Simulation summary

At the DFT-r2SCAN level, Ca3MgIr4Ge12 (space group #223) shows a volume per atom of 18.4 Å3/atom. At the DFT-r2SCAN level, ScInB (space group P-3m1) shows a volume per atom of 16.7 Å3/atom. According to DFT-PBEsol, CsV14S4 (space group #123) has a volume per atom of 15.6 Å3/atom. In the lab, NaFeS2 (I222) shows a volume of 22.84 Å³/atom (diffraction). According to r²SCAN+rVV10, NaFeS2 (space group #115) has a volume per atom of 22.5 Å3/atom. Experimentally, As2O5 (P212121) has a volume of 12.07 Å³/atom (diffraction). According to DFT-HSE06, As2O5 (arsenic(V) oxide) (space group #14) has a volume per atom of 11.4 Å3/atom. According to r²SCAN+rVV10, Mn4Cr6Si2Te15 (space group #157) has a volume per atom of 28.2 Å3/atom. According to r²SCAN+rVV10, BaLa8 (space group #12) has a volume per atom of 38.7 Å3/atom. At the DFT-r2SCAN level, Ta7Ni18Pd3 (space group #11) shows a volume per atom of 12.5 Å3/atom. At the DFT-r2SCAN level, RhPtSi2 (space group #11) shows a volume per atom of 14.4 Å3/atom. At the r²SCAN+rVV10 level, CsSc13In12Hf5Se36 (space group #2) shows a volume per atom of 26.9 Å3/atom. At the DFT-r2SCAN level, Rb3Y18Sn4Se17 (space group C2/m) shows a volume per atom of 27.1 Å3/atom. At the DFT-r2SCAN level, Sc5Ti4N7 (space group R-3m) shows a volume per atom of 11.8 Å3/atom. According to r²SCAN+U+rVV10, Mn4(As3O6)(OH)5 (space group P-1) has a volume per atom of 12.0 Å3/atom. When PtGe (Pnma) is measured, the volume is 16.08 Å³/atom (diffraction). According to DFT-r2SCAN, MnP-type platinum monogermanide has a volume per atom of 16.4 Å3/atom. According to r²SCAN+rVV10, Cs2HgSnS4 (space group #15) has a volume per atom of 31.7 Å3/atom. According to DFT-r2SCAN, Ni2Pd3Be3 (space group #123) has a volume per atom of 10.9 Å3/atom. According to DFT-r2SCAN, MoSn15Ge31Si16N (space group #1) has a volume per atom of 24.0 Å3/atom. At the DFT-r2SCAN level, LaNiSnH2 (space group P63/mmc) shows a volume per atom of 14.8 Å3/atom. At the r²SCAN+rVV10 level, Bi2MgO4 (space group #14) shows a volume per atom of 15.4 Å3/atom. According to r²SCAN+rVV10, HgBeO2 (space group #1) has a volume per atom of 11.7 Å3/atom. According to DFT-r2SCAN, Pt2GaSi3 (space group #160) has a volume per atom of 16.2 Å3/atom. At the r²SCAN+rVV10 level, CaUO4 (space group R-3m) shows a volume per atom of 12.6 Å3/atom. At the r²SCAN+rVV10 level, HgBe7Te8 (space group #5) shows a volume per atom of 23.8 Å3/atom. At the DFT-r2SCAN level, Co3Ir (space group P-1) shows a volume per atom of 11.8 Å3/atom. According to DFT-r2SCAN, CsHf3TiN5 (space group #11) has a volume per atom of 13.3 Å3/atom. At the DFT-HSE06 level, gadolinite (Y2Be2FeSi2O10) shows a volume per atom of 10.4 Å3/atom. According to r²SCAN+rVV10, Y3Cu3Sb4 (space group #220) has a volume per atom of 21.6 Å3/atom. According to r²SCAN+U, LiCrGeO4 (space group #91) has a volume per atom of 9.6 Å3/atom. At the DFT-r2SCAN level, Ba2PbO3 (space group #198) shows a volume per atom of 23.5 Å3/atom. In the lab, BN (F-43m) shows a volume of 5.91 Å³/atom (diffraction). At the DFT-HSE06 level, BN (boron nitride) (space group #194) shows a volume per atom of 10.9 Å3/atom. At the DFT-r2SCAN level, LaMoO5 (space group #14) shows a volume per atom of 16.4 Å3/atom. At the DFT-r2SCAN level, CaTh2Ge2 (space group #127) shows a volume per atom of 26.9 Å3/atom.